Calculated properties

| formula | symmetry | case | theory | remark | computed bandgap [eV] | lab value |
|---|---|---|---|---|---|---|
| magnesium zinc oxide MgZn2O3 | I-4m2 | pressure: 2 GPa | DFT (PBEsol) | - | 1.4 | MgZn2O3 (alloy, P63mc): band gap = 3.99 eV (film, optical transmission) |
| Pb6CdSe7 | I4/mmm | +1% biaxial strain in the (110) plane, other dimensions held | ωB97X | doubtful: the k-mesh, or the interpolation on it, may be too coarse | 7.8 | - |
| intermetallic Mn4Pd3Cu | P4/mmm | - | HISS | not the ground state | 0.0 | - |
| tau-MnAl | P4/mmm | -0.8% biaxial strain in the (110) plane | HSE06 hybrid DFT | - | 0.0 | - |
| silver cadmium aluminum telluride AgCd2AlTe4 | I-42m | ε_biax = -1.5% in the (001) plane | r2SCAN meta-GGA | - | 1.5 | - |
| ε-tetramanganese nitride | - | pressure: 6 GPa | r2SCAN meta-GGA | - | 0.0 | - |
| silicon carbide | Imm2 | ε_biax = -0.8% in the (100) plane | AM05 | - | 0.5 | unstrained SiC (hexagonal, P63mc): band gap = 3.26 eV |
| nickel platinum bromide NiPtBr6 | R-3 | - | BLYP | not the ground state; doubtful: the gap is so narrow that the bands may be crossed or inverted | 0.1 | - |
| BaCaSn | Pnma | - | LMBJ | - | 0.5 | - |
| strontium bismuth oxide SrBi2O4 | R-3m | under uniaxial strain of +1.5% in the [11-20] direction | HSE06+D3(BJ) | - | 3.1 | - |
| AlBN2 | R3m | at 3 GPa | r2SCAN meta-GGA | - | 3.5 | - |
| MgGeSe2 | P63mc | on the lattice of MgGeS2 | r²SCAN+rVV10 | - | 1.1 | - |
| francium thallium niobium sulfide FrTl2NbS4 | I-42m | under uniaxial strain of +1.6% in the [110] direction | TASK | - | 3.4 | - |
| Cd2Hg2S3Se | Amm2 | - | HSE06 hybrid DFT | - | 1.0 | - |
| SnPtS2Se2 | P-3m1 | -1% biaxial strain in the (0001) plane | vdW-DF-cx | - | 0.3 | - |
| strontium palladium arsenide SrPdAs | P6_3/mmc | keeping the SrPdP lattice | r2SCAN meta-GGA | - | 0.0 | - |
| Au2CdSiSe3Te | Cm | - | HSE06 hybrid DFT | - | 0.7 | - |
| Cd4ZnSSe4 | R3m | - | r2SCAN meta-GGA | - | 1.1 | - |
| Zr3S2Se4 | P-3m1 | ε_biax = +1% in the (0001) plane | HISS | - | 1.4 | - |
| beryllium cadmium mercury telluride BeCdHgTe3 | P3m1 | - | HSE03 | - | 1.2 | - |
| barium strontium oxide BaSrO8 | C2 | - | vdW-DF2 | - | 0.0 | - |
| potassium lithium titanium selenide K2Li2TiSe4 | C222 | shear strain of +0.75% between the [100] and [001] directions | B3LYP | - | 3.1 | - |
| Na2GeTeO6 | R-3 | keeping the Na2TiTeO6 lattice | HSE06 hybrid DFT | - | 2.0 | - |
| barium zirconium niobium oxide Ba2ZrNbO6 | Fm-3m | pressure: 2 GPa | LDA (VWN) | - | 0.0 | - |